Simulation summary

## hexagonal MnPtGa (space group P63/mmc)
revPBE+D3 results
lattice constant a: 4.295 angstrom
lattice parameter c: 5.388 angstrom
observed: a = 4.334, c = 5.583 Å (single crystal, 300 K, single-crystal X-ray diffraction)